1. NaCl-type AlSb: r2SCAN+rVV10 E_f 0.03 eV per atom [observed: AlSb (F-43m): formation enthalpy = -50.4 kJ/mol (298 K, tabulated standard enthalpy)]
2. rhombohedral HgCd4S5 [R3m]: HSE06+D3 E_f -0.64 eV per atom
3. cubic MoGe [P213]: r2SCAN meta-GGA E_f -0.07 eV per atom
4. orthorhombic ReCoBe [Imma]: r2SCAN meta-GGA E_f -0.21 eV per atom